DFT results

Cs3Au2Br [P4/mmm] was studied in PBEsol, where its elastic Debye temperature equals 115.9 K.

FeNaS$_2$ [C2/m] was studied in PBEsol (remark: not the ground state; doubtful), where its volume equals 18.3 Å³/atom. When FeNaS2 (I222) is measured, the volume is 22.84 Å³/atom (diffraction).

AlGa$_5$Sb$_6$ [P3m1] was studied in PBEsol, where its formation energy equals -0.12 eV/atom.

InTa$_3$ [P4/mmm] was studied in r2SCAN, where its volume equals 18.7 Å³/atom.

Within MACE-MPA-0 (machine-learned potential), Ni$_6$Te$_3$Se [R3] is found to have a shear modulus (Hill average) of 36.35 GPa, a Young's modulus (Hill average) of 95.39 GPa, an elastic constant C11 of 139.0 GPa, an elastic constant C12 of 70.43 GPa, an elastic constant C13 of 50.05 GPa and an elastic constant C33 of 143.6 GPa.

VTaN [P$\bar{3}$m1] was studied in r2SCAN, where its formation energy equals -0.92 eV/atom.

GaAgGe$_5$ [P4/mmm] was studied in r2SCAN, where its volume equals 19.4 Å³/atom.

CuRu$_3$V$_2$ [P4/mmm] was studied in HSE06 (remark: without LO-TO splitting), where its highest zone-center phonon equals 365 cm-1.